First-principles data

crystal	symmetry	case	method	remark	C44 [GPa]	VRH Poisson's ratio	longitudinal acoustic velocity (polycrystalline average) [km/s]	vt (polycrystal) [km/s]	θD from the mean sound velocity [K]	measured
hexagonal tantalum vanadium nitride Ta2VN3	#174	-	MACE-MPA-0 (machine-learned potential)	-	76.59	0.372	5.281	2.385	365.8	-
trigonal Mg-Bi compound Mg3Bi2	#164	on the lattice of Mg3Sb2	DFT-PBEsol	doubtful	21.64	0.330	3.546	1.787	201.8	unstrained Mg3Bi2 (P-3m1): longitudinal speed of sound = 3.12 km/s (polycrystal, resonant ultrasound spectroscopy), transverse speed of sound = 1.52 km/s, Debye temperature = 175 K (single crystal, calorimetric, T^3 term of low-temperature heat capacity)
trigonal barium potassium sulfide BaK2S2	#164	-	MACE-MPA-0 (machine-learned potential)	-	13.97	0.283	3.814	2.097	216.3	-
trigonal Te	-	-	r²SCAN+D3(BJ)	-	32.72	0.216	2.669	1.606	163.3	C44 = 30.94 GPa (trigonal, single crystal, 298 K), Poisson's ratio = 0.33 (hexagonal), longitudinal speed of sound = 2610 m/s (hexagonal, 293 K), transverse speed of sound = 1.41 km/s (polycrystal, 98% dense, ultrasonic pulse-echo), Debye temperature = 153 K (low-temperature value)
rhombohedral magnesium cadmium tin oxide MgCdSn2O6	#146	-	MACE-MPA-0 (machine-learned potential)	-	42.41	0.316	5.794	3.009	431.8	-
hexagonal Be	#194	-	SevenNet-l3i5 (machine-learned potential)	-	66.84	0.301	10.74	5.730	955.1	C44 = 162.5 GPa (hcp, single crystal), Poisson's ratio = 0.05 (293 K), longitudinal speed of sound = 12890 m/s (293 K), transverse speed of sound = 8.88 km/s (isotropic), Debye temperature = 1462 K (from elastic constants)
rock-salt LaO	-	-	PW91	-	52.67	0.273	5.365	2.998	384.0	Debye temperature = 305 K (polycrystal, calorimetric, normal-state heat capacity)
tetragonal Co-Ni-Cu compound CoNiCu	#107	-	MACE-MPA-0 (machine-learned potential)	-	108.9	0.302	5.580	2.974	440.7	-